First-principles data

Within SCAN, SrSnCSe (R3m) (at 2 gigapascals) is found to have a mean magnitude of the group velocity on the Fermi surface of 2.156 10⁵ m/s.

WNb2 (P-3m1) (-0.5% equibiaxial strain in (0001)) was studied in DFT-PBE (remark: doubtful), where its mean magnitude of the group velocity on the Fermi surface equals 4.812 10⁵ m/s.

P3Sb (Pm) was studied in DFT-PBE (remark: doubtful), where its mean magnitude of the group velocity on the Fermi surface equals 4.726 10⁵ m/s.

Within DFT-PBEsol, Fe2PdNi (P4/mmm) (remark: doubtful) is found to have a mean magnitude of the group velocity on the Fermi surface of 4.753 10⁵ m/s.

VTiSi2 (Cmmm) was studied in vdW-DF-cx (remark: doubtful), where its mean magnitude of the group velocity on the Fermi surface equals 3.275 10⁵ m/s.

Within SCAN, Ru2PtNi (P3m1) is found to have a mean magnitude of the group velocity on the Fermi surface of 3.433 10⁵ m/s.

Within WC, Cu3Au-type TiPt3 (under biaxial strain of +1% in the (110) plane, other dimensions fixed) is found to have a mean magnitude of the group velocity on the Fermi surface of 2.728 10⁵ m/s.

Within revPBE, NiCu (P-6m2) (constrained to the NiPt lattice) is found to have a mean magnitude of the group velocity on the Fermi surface of 2.661 10⁵ m/s and a largest local magnetic moment (spin contribution) of 0.289 μB.

NbTiSi2 (Cmmm) was studied in DFT-PBE (remark: doubtful), where its mean magnitude of the group velocity on the Fermi surface equals 4.215 10⁵ m/s.

LaNdBi2 (R-3m) (under biaxial strain of +3% in the (0001) plane, other dimensions fixed) was studied in DFT-PBE, where its mean magnitude of the group velocity on the Fermi surface equals 1.299 10⁵ m/s, its largest local magnetic moment (spin contribution) equals 3.093 μB, its total energy per atom referenced to zero strain equals -3.575 meV per atom and its half-trace of the in-plane stress tensor (compression negative) equals 2.542 GPa.

Y2RhZn (P4/mmm) (-1.5% biaxial strain in the (001) plane) was studied in DFT-r2SCAN (remark: doubtful), where its mean magnitude of the group velocity on the Fermi surface equals 4.224 10⁵ m/s.

Within WC, Co2FeAl (Fm-3m) (+1.5% uniaxial strain along [001], other dimensions held) is found to have a mean magnitude of the group velocity on the Fermi surface of 6.164 10⁵ m/s and a largest local magnetic moment (spin contribution) of 2.770 μB. Measurements on CoFe0.5Al0.5 (Pm-3m) find an ordered moment of 2.68 μB (film, 10 nm, for Fe, 300 K, XMCD sum rules).

In (P63/mmc) was studied in DFT-PBEsol (remark: doubtful), where its mean magnitude of the group velocity on the Fermi surface equals 13.07 10⁵ m/s.

CuInAg (I4mm) was studied in rSCAN (remark: doubtful), where its mean magnitude of the group velocity on the Fermi surface equals 12.35 10⁵ m/s.

Within DFT-r2SCAN, AuCu3-type ScIn3 (remark: doubtful) is found to have a mean magnitude of the group velocity on the Fermi surface of 6.054 10⁵ m/s.

BaAs2 (P6/mmm) (constrained to the BaSi2 lattice) was studied in PBE+D3 (remark: doubtful), where its mean magnitude of the group velocity on the Fermi surface equals 6.958 10⁵ m/s.

Within DFT (LDA), Se (Pmma) (+2.4% biaxial strain in the (100) plane) (remark: doubtful) is found to have a mean magnitude of the group velocity on the Fermi surface of 11.90 10⁵ m/s.

Within DFT-PBEsol, FeNi (Pm-3m) (remark: doubtful) is found to have a mean magnitude of the group velocity on the Fermi surface of 2.428 10⁵ m/s.

Within DFT (LDA), La2ScTi (Pmm2) is found to have a mean magnitude of the group velocity on the Fermi surface of 1.728 10⁵ m/s.

Within DFT-PBEsol, δ-TaN (Fm-3m) is found to have a mean magnitude of the group velocity on the Fermi surface of 10.31 10⁵ m/s.

Within PBEsol+SOC, NaCl-type InP (remark: doubtful) is found to have a mean magnitude of the group velocity on the Fermi surface of 7.336 10⁵ m/s.

Within DFT-PBEsol, AgInS2 (P3m1) (constrained to the AgInSe2 lattice) (remark: doubtful) is found to have a mean magnitude of the group velocity on the Fermi surface of 2.257 10⁵ m/s.

Within DFT-PBEsol, body-centered cubic Ir is found to have a mean magnitude of the group velocity on the Fermi surface of 3.865 10⁵ m/s, a spin polarisation in the vicinity of the Fermi level of -13.33 %, a largest local magnetic moment (spin contribution) of 0.467 μB and an energy relative to fcc of 666.9 meV per atom.

AuGa2 (P-3m1) was studied in AM05 (remark: doubtful), where its mean magnitude of the group velocity on the Fermi surface equals 10.79 10⁵ m/s.